DFT results

* Ni2PtTiGe2 in P4mm: PBEsol+SOC near-Fermi-level density of states (DOS, window half-width ≈ 0.2 eV) 1.072 states/eV per atom
* BiZnCaSb in I4/mmm: PET-OMat-S (machine-learned potential) bulk modulus B0 41 GPa
* C6H8N2O2 in P21/c, external pressure of 6 GPa: r2SCAN+D3(BJ) longest center-to-vertex distance in the C coordination polyhedron 1.466 angstrom, relative volume change -18.18 %
* C8H18N2Te4 in C2/m, external pressure of 0.5 GPa: r2SCAN+D3(BJ) lowest Γ-point phonon frequency excluding acoustic modes (imaginary reported as negative) -48.54 cm⁻¹
* Ag2AsOF5 in Imm2, (001) plane strained biaxially by -1%: DFT (PBEsol) threshold energy for strong absorption (10 per micrometer) 5.051 eV, R(589 nm) 7.109 %, RI at 589 nm 1.722, optical constant k at λ = 589 nm 0.076, RI at 193 nm 1.871, optical constant k at λ = 193 nm 0.444
* Al5InN6 in P3m1, (0001) plane strained biaxially by -2%: PET-MAD-S 1.6 (machine-learned potential) volume per atom 10.9 Å3/atom
* Pt4Zr2HfSb4 in I-42m: PET-OMAD-S (machine-learned potential) G_VRH 44.26 GPa, Young's modulus (Voigt–Reuss–Hill average) 117.6 GPa, C11 160.8 GPa, C12 91.88 GPa, C13 91.29 GPa, C33 155.3 GPa
* Pd5Ti2Zr in I4/mmm: PET-OMAD-S (machine-learned potential) ΔEf -0.65 eV per atom
* Mg2Ca6CN in P4/mmm, external pressure of 1 GPa: optPBE-vdW volume per atom 25.7 Å3/atom
* CaAs in P63/mmc, input structure: wurtzite (B4): r2SCAN meta-GGA volume per atom 33.3 Å3/atom [measured: CaAs (P-62m): volume 26.39 Å³/atom (diffraction)]
* HfSn4Se10 in P-3m1, -4.5% uniaxial strain along [1-100]: sX-LDA computed minimum direct energy gap 1.186 eV
* NbTi2Si2C5 in P3m1: DFT (PBEsol) lowest Γ-point phonon frequency excluding acoustic modes (imaginary reported as negative) 62.99 cm⁻¹
* Sc2Ge3 in Immm: optPBE-vdW near-Fermi-level density of states (DOS, window half-width ≈ 0.2 eV) 0.454 states/eV per atom
* MnV4 in I4/m: MACE-MPA-0 (machine-learned potential) lowest Γ-point phonon frequency excluding acoustic modes (imaginary reported as negative) 186.8 cm⁻¹
* HgMgSr2As4 in I-4m2: r2SCAN meta-GGA near-Fermi-level density of states (DOS, window half-width ≈ 0.2 eV) 0.149 states/eV per atom
* Cd6Cu in R-3: HSE06 hybrid DFT near-Fermi-level density of states (DOS, window half-width ≈ 0.2 eV) 0.254 states/eV per atom